When LiIrTe2 (P-3m1, No. 164) is calculated with DFT (r2SCAN), the V/N is 22.1 Å^3/atom.

When LaNi5Si2P (Cmcm, No. 63) is calculated with DFT (r2SCAN), the ρ_calc is 6.98 g/cm3, the E_hull (compound itself excluded from the hull) is 24 meV per atom, the E_coh per atom is 5.19 eV/atom and the total density of states (TDOS) at E_F is 0.56 per eV per atom.

When Si2O3(SO4) (C2, No. 5) is calculated with hybrid DFT (HSE06), the calculated bandgap is 7.41 eV.

We ran DFT (r2SCAN) on RbNa2LiBe2F8 (P-3m1, No. 164) and found that its formation energy per atom is -3.27 eV/atom.

In the lab, SrAuSb (P63/mmc) shows a volume of 27.40 Å³/atom (diffraction). We ran DFT (r2SCAN) on SrAuSb (P6_3/mmc, No. 194) and found that its V/N is 28.3 Å^3/atom.

When LiCoS2 (I-42d, No. 122) is calculated with DFT (r2SCAN), the maximum magnetic moment on an individual atom is 2.13 μ_B, the saturation magnetization is 0.02 T, the magnitude of the spin polarisation P at the Fermi energy is 0.0 % and the energy by which FM order is favored over the best competing order is -148 meV per magnetic atom.

We ran DFT (PBE) on La2Y2N2S3 (C2/m, No. 12) (without spin polarization) and found that its formation energy per atom is -1.95 eV/atom.

When FeAuS2 (I-42d, No. 122) is calculated with DFT (r2SCAN), the magnetization M is 0.00 μB/atom.

When cubic perovskite AgNiF3 is calculated with r2SCAN+U, the formation energy per atom is -1.84 eV/atom.

We ran HSEsol on MgCdS2 (I-42d) and found that its calculated smallest valence-to-conduction band separation at the same k-point is 3.17 eV, its ρ_calc is 3.56 g/cm3 and its E_hull (compound itself excluded from the hull) is 31 meV per atom.

Experiment gives BiCuS2 (Pnma) a formation enthalpy of -138.2 kJ/mol (298 K, EMF). We ran HSE06+D3 on emplectite BiCuS2 and found that its formation energy per atom is -0.36 eV/atom.

We ran DFT (r2SCAN) on antiperovskite Sr3BiN and found that its ρ_calc is 5.66 g/cm3, its E_hull (compound itself excluded from the hull) is -173 meV per atom and its E_coh per atom is 3.56 eV/atom.

When LaCrS3 (Pnma) is calculated with DFT (PBE), the maximum magnetic moment on an individual atom is 2.58 μ_B, the saturation magnetization is 0.00 T and the energy by which FM order is favored over the best competing order is -25 meV per magnetic atom.

We ran r2SCAN+U on Bi2WO6 (Aea2) and found that its magnetization M is 0.00 μB/atom.

When Ba2HgWO6 (I4/m) is calculated with HSEsol, the calculated smallest valence-to-conduction band separation at the same k-point is 3.88 eV, the ρ_calc is 8.62 g/cm3 and the E_hull (compound itself excluded from the hull) is 34 meV per atom.

We ran PBE0 on NaBaBO3 (C2/m, No. 12) and found that its magnetization M is 0.00 μB/atom.